DFT results

rVV10 predicts that ordered Ge1.5Si0.5C (P3m1) has a ΔH_f of 0.4 eV atom⁻¹.

PBE gives Au2Ge2S5 (P-3m1) a ΔH_f of 0.1 eV atom⁻¹.

MACE-MPA-0 (machine-learned potential) gives silver arsenate (P-43n) a ΔH_f of -0.8 eV atom⁻¹. As measured, Ag3AsO4 (P-43n) has a formation enthalpy of -634.29 kJ/mol (298.15 K).

PET-OMat-S (machine-learned potential) gives Hf5TaC4 (P3m1) a ΔH_f of -0.7 eV atom⁻¹.

PBE gives ScLu2AlO6 (R3) a ΔH_f of -3.4 eV atom⁻¹.

LAK predicts that lithium aluminate (P3m1) (remark: doubtful: it includes the strain energy of another functional's geometry) has a ΔH_f of -2.7 eV atom⁻¹. Experimentally, LiAlO2 (P41212) has a formation enthalpy of -1190 kJ/mol (298 K, Kubaschewski's thermochemical tables).

optB86b-vdW predicts that Al2NP (P3m1) has a ΔH_f of -0.8 eV atom⁻¹.

PBEsol predicts that SnBiVTe4 (R3m) (remark: doubtful: it includes the strain energy of another functional's geometry) has a ΔH_f of -0.3 eV atom⁻¹.

PBE predicts that ordered Hf0.5Ti0.5GeSi (F222) has a ΔH_f of -0.4 eV atom⁻¹.

PBE+D4 gives In2AlP2As (P3m1) a ΔH_f of -0.3 eV atom⁻¹.

PBE predicts that NbNiSi (F-43m) has a ΔH_f of -0.4 eV atom⁻¹.

vdW-DF-cx gives Sc2Ge2Se5 (P-3m1) (remark: doubtful: it includes the strain energy of another functional's geometry) a ΔH_f of -1.1 eV atom⁻¹.

PBE gives La2Rh3Ni2B4 (Fmmm) a ΔH_f of -0.5 eV atom⁻¹.

r²SCAN predicts that ordered Hf0.5Zr0.5SiO4 (I-4m2) has a ΔH_f of -3.4 eV atom⁻¹.

MS2 predicts that NaMgNdHg (F-43m) (remark: not the ground state) has a ΔH_f of -0.1 eV atom⁻¹.

PBEsol gives ordered W0.5Mo0.5O3 (P4cc) a ΔH_f of -2.1 eV atom⁻¹.

r²SCAN predicts that Sr2ZrLaO6 (Fm-3m) has a ΔH_f of -3.1 eV atom⁻¹.

SCAN predicts that BaCaTi2O6 (P4/mmm) (remark: doubtful: it includes the strain energy of another functional's geometry) has a ΔH_f of -3.5 eV atom⁻¹.

PBE predicts that Ti2ZrMoSi4 (Pmm2) has a ΔH_f of -0.4 eV atom⁻¹.

PBE predicts that Mn2Nb4Si5 (Ibam) has a ΔH_f of -0.6 eV atom⁻¹.

LDA gives Mn2CO (R-3m) a ΔH_f of -0.6 eV atom⁻¹.

r²SCAN predicts that CuAu-ordered In0.5Ga0.5Sb has a ΔH_f of -0.2 eV atom⁻¹.

PET-MAD-S 1.6 (machine-learned potential) predicts that Pd2In (P6_3/mmc) has a ΔH_f of -0.5 eV atom⁻¹. Measurements on Pd2In (Pnma) find a formation enthalpy of -181.2 kJ/mol, or -0.6261 eV/atom (powder, 320 K, liquid-tin solution calorimetry).

PBEsol gives Ba2ZrSnO6 (P4/mmm) a ΔH_f of -2.9 eV atom⁻¹.